Computed values

Q: What does r2SCAN+U give for RbFe2F6 (Fmmm, No. 69)?
A: The ρ_calc is 3.97 g cm⁻³, the ΔE vs. competing phases is 45 meV per atom and the N(EF) is 0.33 per eV per atom.

Q: What does HSE give for orthorhombic PrFeO3 (remark: 4f levels left out)?
A: The computed direct band gap is 3.64 eV.
Experimentally, PrFeO3 (Pnma) has a smallest direct gap of 2.08 eV (powder, diffuse reflectance).